Computed values

cerium tritelluride [Cmcm]
functional: rev-vdW-DF2
formation energy from the elements: -1.0 eV per atom

Y₂Mo₄O₁₅ [P2₁/c]
functional: PBE+U
formation energy from the elements: -2.5 eV per atom

nickel subsulfide [R32]
functional: rev-vdW-DF2
formation energy from the elements: -0.4 eV per atom
observed: formation enthalpy -216 kJ/mol (298.15 K, high-temperature oxide-melt solution calorimetry)

tantalum pentachloride [C2/m]
functional: PBEsol
formation energy from the elements: -1.4 eV per atom
observed: formation enthalpy -859 kJ/mol (monoclinic, 298 K)

tetragonal CsAuCl₃ perovskite
functional: PBEsol
formation energy from the elements: -1.1 eV per atom

Cs₂HgSn₃S₈ [P2₁2₁2₁]
functional: HSE06
formation energy from the elements: -0.7 eV per atom

InCl3 [C2/m]
functional: HSE06+D3
formation energy from the elements: -1.3 eV per atom
observed: formation enthalpy -1.392 eV/atom (298 K)

cubic magnesium stannide
functional: HSE06+D3
formation energy from the elements: -0.3 eV per atom
observed: formation enthalpy -76.57 kJ/mol

rock-salt ZrC [Fm-3m]
functional: rev-vdW-DF2
formation energy from the elements: -1.0 eV per atom
observed: formation enthalpy -47.7 kcal/mol, or -1.03 eV/atom (cubic)

B2 HfRh
functional: revPBE+D3
formation energy from the elements: -0.8 eV per atom
observed: formation enthalpy -191.6 kJ/mol (experimental value quoted from Topor and Kleppa)

scandium chloride [R3̄]
functional: revTPSS
remark: it relaxed far from the starting structure
formation energy from the elements: -2.2 eV per atom
observed: formation enthalpy -943.8 kJ/mol (298 K)

rock-salt BaO [Fm-3m]
functional: PBE0
formation energy from the elements: -2.6 eV per atom
observed: formation enthalpy -133.4 kcal/mol (heat of oxidation per mole of metal)

CsCdAuS₂ [Cmme]
functional: r²SCAN+D3
formation energy from the elements: -0.9 eV per atom

hafnium indium carbide MAX phase [P6₃/mmc]
functional: vdW-DF2
formation energy from the elements: -0.5 eV per atom

YbFe₂O₄ [R3̄m]
functional: r²SCAN+D3
formation energy from the elements: -2.3 eV per atom

MnPd [Pm3̄m]
functional: r²SCAN+D3
formation energy from the elements: -0.5 eV per atom